titanium trisulphide (TiS₃) (P2₁/m) by SCAN → lattice constant a 5.025 Å, lattice constant b 3.409 Å, lattice constant c 9.019 Å, cell angle β 97.64 degrees; vs experiment: a = 4.948, b = 3.379, c = 8.748 Å (single crystal, single-crystal X-ray diffraction, on the paper's own axes)
erbium monosilicide (ErSi) (Cmcm) by revPBE+D3 → volume 20.1 Å³/atom; vs experiment: volume 20.49 Å³/atom (diffraction)
CsCl-type LaAg (Pm-3m) by PBE → elastic constant C33 60.7 GPa, elastic constant C44 21.8 GPa, elastic constant C66 21.8 GPa; vs experiment: C44 20.9 GPa (270 K, elastic constant measurement)
B2 LaMg by r2SCAN+rVV10 → lattice constant a 3.962 Å; vs experiment: a = 3.973 Å (CsCl type)
cadmium thiogallate (CdGa₂S₄) by rev-vdW-DF2 → lattice constant a 5.556 Å, lattice constant c 10.262 Å; vs experiment: a = 5.577, c = 10.08 Å (defect chalcopyrite, 298 K)
B1 rubidium chloride by optB88-vdW → volume 35.2 Å³/atom; vs experiment: volume 35.63 Å³/atom (diffraction)
monazite-type strontium selenate, at the r2SCAN geometry by G0W0@PBE → calculated band gap 6.99 eV
CrOCl (Pmmn) by HSE06+D3 → lattice constant a 3.169 Å, lattice constant b 3.837 Å, lattice constant c 7.680 Å; vs experiment: a = 3.179 Å (on the paper's own axes)
K1 S8 Sb5 (Pc) by HSE06, corrected for spin-orbit coupling → calculated band gap 2.28 eV; vs experiment: optical gap 1.82 eV (crystalline)
olivine-type Mg₂GeSe₄ by AM05 → lattice constant a 13.496 Å, lattice constant b 7.860 Å, lattice constant c 6.322 Å
wolframite-type manganese(II) molybdate (P2/c) by LDA → spin moment of Mn 2.05 μB
C15 HfCo2 (Fd-3m) by PBEsol → lattice constant a 6.768 Å; vs experiment: a = 6.896 Å (C15, 298 K)
wurtzite-derived beryllium silicon nitride by vdW-DF-cx → isotropic shear modulus 173 GPa, isotropic Young's modulus 412 GPa, isotropic Poisson's ratio 0.192, elastic constant C11 492 GPa, elastic constant C12 121 GPa, elastic constant C13 76.9 GPa
Cs2AgF4 (Cmce) by MS2 → lattice constant a 14.242 Å, lattice constant b 6.498 Å, lattice constant c 6.495 Å
spinel silver(I) molybdate by HSEsol → calculated least direct gap 3.52 eV; vs experiment: optical gap 3.38 eV (the highest of five samples, the lowest being 3.30 eV, at an unstated temperature, by diffuse reflectance, on a powder)
GdAlO3 perovskite (Pnma) by rev-vdW-DF2 → volume 10.5 Å³/atom; vs experiment: volume 10.38 Å³/atom (295 K, diffraction)